DFT results

* Mg4GaSn (P4/mmm), (101) surface, 7.6 Å thick film: r2SCAN+D3(BJ)-ATM vacuum work function 3.8 eV
* WMo2SnS8 (Pm), sheet, 2 layers: DFT (LDA) vacuum work function 5.9 eV
* Ta4InC3 (P63/mmc): PET-OMat-S (machine-learned potential) bulk elastic modulus 221 GPa
* Ti6NbVCo8 (I4/mmm): DFT (PBEsol) mass density 7.360 g/cm3, average distance from each atom to its closest neighbor 2.532 angstrom, a-axis lattice constant 4.167 angstrom, c lattice constant 23.46 angstrom, mean separation ⟨d⟩ between vanadium and its 8 closest neighbors 2.577 angstrom, mean separation ⟨d⟩ between niobium and its 8 closest neighbors 2.577 angstrom
* Ca4La2As3O2 (I4/mmm), (101) surface, 13.3 Å thick film: DFT (PBEsol) D(E) averaged from about 0.2 eV below to about 0.2 eV above EF 0.402 states/eV per atom
* CaMgAl (P-62m): MACE-MPA-0 (machine-learned potential) (remark: doubtful: it relaxed to a cell whose proportions differ from the given one's by over 8%) volume per atom 26 A^3/atom
* Pb2CdS3 (Immm), (001) surface, 12.1 Å thick film: LAK electron affinity (EA) 3.0 eV
* Hf2Pd (Fd-3m), neutral Pd vacancy, 24-atom cell, Pd-rich: TM (remark: doubtful: it includes the strain energy of another functional's geometry) formation enthalpy 3.1 eV
* La2IrNi4Sb3 (P-4m2), neutral Ni-on-Sb antisite (4-fold site), 30-atom cell, from the pure elements: PET-OMat-S (machine-learned potential) formation enthalpy 1.3 eV
* Y2Fe2CSn2 (C2/m), (010) surface, 10.1 Å thick film: hybrid DFT (HSE06) D(E) averaged from about 0.2 eV below to about 0.2 eV above EF 0.324 states/eV per atom, spin polarization around the Fermi energy 32.78 %, maximum site-projected spin moment 2.429 μ_B
* HoCrO4 (I41/amd): MACE-MPA-0 (machine-learned potential) volume per atom 13 A^3/atom [measured: volume = 13.21 Å³/atom (diffraction)]
* NaO3Cl (P213), (001) surface, 9.9 Å thick film: DFT (PBEsol) calculated lowest direct band-gap energy E_dir 5.451 eV